{"compound": "VCrFeCo3", "space_group": "P3m1", "method": "r2SCAN", "computed band gap [eV]": 0.00}
{"compound": "MgBa2Se3", "space_group": "Pnma, No. 62", "method": "r2SCAN+rVV10", "computed band gap [eV]": 2.38}
{"compound": "Nb2Zr2C3", "space_group": "C2/m, No. 12", "method": "r2SCAN", "computed band gap [eV]": 0.00}
{"compound": "Na22Ge4S9", "space_group": "P1, No. 1", "method": "HSE06", "computed band gap [eV]": 1.31}
{"compound": "Bi5GdGe6Te15", "space_group": "P31m, No. 157", "method": "r2SCAN+rVV10", "computed band gap [eV]": 1.03}
{"compound": "WTa2Ga9Ca8RbSi6O42", "space_group": "C2, No. 5", "method": "r2SCANh", "computed band gap [eV]": 4.68}
{"compound": "Sc6MgN7", "space_group": "R-3, No. 148", "method": "r2SCAN", "computed band gap [eV]": 0.00}
{"compound": "Cu8Cd7PdAl8S24", "space_group": "P1", "method": "r2SCANh", "computed band gap [eV]": 0.57}
{"compound": "CoCrO3", "space_group": "R3c", "method": "HSE06", "computed band gap [eV]": 2.87}
{"compound": "Cd2AgTlAs2S6", "space_group": "I-42m, No. 121", "method": "r2SCAN+rVV10", "computed band gap [eV]": 1.83}
{"compound": "Nd7B8C8TeSeS3", "space_group": "P1, No. 1", "method": "r2SCAN+rVV10", "remark": "4f levels left out", "computed band gap [eV]": 0.00}
{"compound": "Cu3SiTe4", "space_group": "I-42m, No. 121", "method": "r2SCAN+rVV10", "computed band gap [eV]": 0.00}
{"compound": "BeCr2O4", "space_group": "Pnma", "method": "HSE06", "computed band gap [eV]": 4.58}
{"compound": "Bi3Na3Se4S2", "space_group": "P-3m1, No. 164", "method": "DD-r2SCANH with spin-orbit coupling", "computed band gap [eV]": 1.06}
{"compound": "Zn4PSeSBr", "space_group": "I-4, No. 82", "method": "HSE06", "computed band gap [eV]": 2.74}
{"compound": "magnesium selenide", "space_group": "Cmcm, No. 63", "method": "HSE06", "computed band gap [eV]": 2.56, "experimental value": "MgSe (zinc blende, F-43m): band gap 4.05 eV (300 K)"}
{"compound": "CsBa3Mg7Al9N16", "space_group": "P1", "method": "HSE06", "computed band gap [eV]": 3.53}
{"compound": "BiMgO5P", "space_group": "P21/c, No. 14", "method": "HSE06", "computed band gap [eV]": 5.35}
{"compound": "HfPb2O6", "space_group": "P42/mnm, No. 136", "method": "HSE06", "computed band gap [eV]": 2.10}
{"compound": "SnPbGa3Ti10C6", "space_group": "P3m1, No. 156", "method": "PBEsol", "computed band gap [eV]": 0.00}
{"compound": "Al2Yb3Si3O12", "space_group": "Ia-3d, No. 230", "method": "HSE06", "computed band gap [eV]": 1.86}
{"compound": "Ga3InN4", "space_group": "Pmc21, No. 26", "method": "HSE06", "computed band gap [eV]": 2.19, "experimental value": "Ga3InN4 (alloy, P63mc): band gap 2.55 eV (film, 105 nm, 295 K, optical transmission)"}
{"compound": "Be4PaN4", "space_group": "P4/nbm", "method": "HSE06", "computed band gap [eV]": 1.50}
{"compound": "Ga4Sb2O9", "space_group": "Pbam, No. 55", "method": "DD-RSH-CAM with spin-orbit coupling", "computed band gap [eV]": 4.99}
{"compound": "LiAgZn2Si2O8H2", "space_group": "P1, No. 1", "method": "HSE06", "computed band gap [eV]": 3.60}
{"compound": "Bi4Pb3Pt3", "space_group": "P4/m, No. 83", "method": "r2SCAN", "computed band gap [eV]": 0.00}
{"compound": "In2PdO4", "space_group": "Immm, No. 71", "method": "HSE06", "computed band gap [eV]": 1.13}
{"compound": "Si7C7H", "space_group": "P-3m1, No. 164", "method": "HSE06", "computed band gap [eV]": 2.69}
{"compound": "ScHo3Li4Te8", "space_group": "P-3m1, No. 164", "method": "HSE06", "remark": "4f levels left out", "computed band gap [eV]": 1.41}
{"compound": "LiCdAl3P4", "space_group": "P-43m", "method": "HSE06", "computed band gap [eV]": 2.36}
{"compound": "TCP", "space_group": "R-3m, No. 166", "method": "HSE06", "computed band gap [eV]": 7.44}
{"compound": "BaSi2S5", "space_group": "I-42m", "method": "r2SCAN", "computed band gap [eV]": 3.60}